Within PBE+U, orthorhombic FeAl₄O₇ (Cmcm) is found to have a maximum spin magnetic moment on a single atom of 3.760 μ_B.
rock-salt cadmium sulfide (Fm3̄m) was studied in DFT (PBE), where its atomic volume equals 20.7 Å³/atom. When CdS (F-43m) is measured, the volume is 24.81 Å³/atom (diffraction).
Within PET-OMAD-S (machine-learned potential), trigonal Hf₂VCN₂ (P3m1) is found to have a lowest zone-center optical phonon frequency (negative if imaginary) of 105.3 cm⁻¹.
Within DFT (PBE), wurtzite-derived zinc silicon nitride (-2% biaxial strain in the (010) plane) is found to have a longest N bond length in the first coordination shell of 1.754 angstrom and an out-of-plane strain normal to (010) of 1.482 %.
monoclinic Si₂CGe (Cm) (-1.2% biaxial strain in the (010) plane) was studied in DFT (PBE), where its mean density of states in a window of roughly ±0.2 eV centred on EF equals 0.118 states/eV per atom, its E_strain equals 4.069 meV atom⁻¹ and its mean biaxial stress (tension positive) equals -3.400 GPa.
Within HSE06@PBE, Mo4S5Se3 (Cm) (-1.2% biaxial strain in the (100) plane) is found to have a theoretical lowest direct bandgap of 1.715 eV.
Ga3AlP2Sb2 (Pmm2) was studied in DFT (PBE), where its unit cell dimension a equals 4.137 angstrom, its unit cell dimension b equals 4.140 angstrom, its unit cell dimension c equals 11.75 angstrom, its mass density equals 4.468 g/cm^3 and its mean nearest-neighbour distance equals 2.493 angstrom.
Within B3LYP, In3AlSb3As (R3m) is found to have a theoretical band gap of 0.78 eV.
Within DFT (PBE), 211 MAX phase Nb₂AlC (-1% biaxial strain in the (11-20) plane) is found to have a mean density of states in a window of roughly ±0.2 eV centred on EF of 0.400 states/eV per atom, an E_strain of 3.077 meV atom⁻¹ and a mean biaxial stress (tension positive) of -3.469 GPa.
Within SevenNet-0 (machine-learned potential), orthorhombic Sn₂SbVO₆ (Pmm2) (remark: doubtful: it relaxed to a cell whose proportions differ from the given one's by over 8%) is found to have a lowest zone-center optical phonon frequency (negative if imaginary) of -297.6 cm⁻¹.
Within DFT (PBEsol), rhombohedral LuWAs₃ (R3̄c) (at 8 GPa) is found to have a dilatation ΔV/V of -6.810 %.
Within MACE-MPA-0 (machine-learned potential), cubic zirconium monotelluride (ZrTe) (F4̄3m) is found to have a ΔE relative to Pnma of 828.9 meV atom⁻¹.
Ag2ClI (R-3m) was studied in r2SCAN meta-GGA, where its theoretical band gap equals 1.15 eV.
Within PET-MAD-S 1.6 (machine-learned potential), monoclinic HfWN (Cm) is found to have an atomic volume of 13.4 Å³/atom.
tetragonal LiCuBr₂ (P4̄m2) (+1.5% biaxial strain in the (001) plane) was studied in r2SCAN+D3(BJ), where its E_strain equals 0.646 meV atom⁻¹ and its mean biaxial stress (tension positive) equals 0.297 GPa.
cubic thallium bromide (TlBr) (Fm3̄m) (on the lattice of TlI) was studied in DFT (PBE), where its K0 equals 7 GPa. Experimentally, unstrained TlBr (Pm-3m) has a bulk modulus of 22.4 GPa (adiabatic).
Within r2SCAN meta-GGA, trigonal thallium pyrovanadate (Tl₄V₂O₇) (P3̄m1) (+2% uniaxial strain along [1-100], other dimensions held) is found to have a directionally averaged hole effective mass (harmonic mean) of 0.737 m_e.
Within PBE0@PBE, trigonal Sn₄S₇Se (P3m1) is found to have a theoretical lowest direct bandgap of 2.608 eV.
CsCl-type cesium bromide (Pm3̄m) (at 6 GPa) was studied in DFT (PBE), where its theoretical band gap equals 4.56 eV. In experiments on CsBr (Pm-3m) at ambient pressure, the band gap is 7.3 eV.
Ga3As2Sb (P3m1) was studied in r2SCAN meta-GGA, where its atomic volume equals 24.8 Å³/atom.
Within PBE+D3, cesium tin(IV) iodide double perovskite is found to have a lowest zone-center optical phonon frequency (negative if imaginary) of 19.56 cm⁻¹.
Within DFT (PBEsol), trigonal silicon carbide (SiC) (P3m1) is found to have a formation energy of -0.27 eV atom⁻¹. In experiments on SiC (F-43m), the formation enthalpy is -73.1 kJ/mol (give or take 0.033, at 298 K).
Within PET-OMat-S (machine-learned potential), monoclinic Ir₂Ni₆TiSi₃ (Pm) is found to have an atomic volume of 12.1 Å³/atom.
Within PET-OMat-S (machine-learned potential), tetragonal Ti₂Mo₂CN (I4̄m2) (at 3 GPa) is found to have an atomic volume of 12.6 Å³/atom.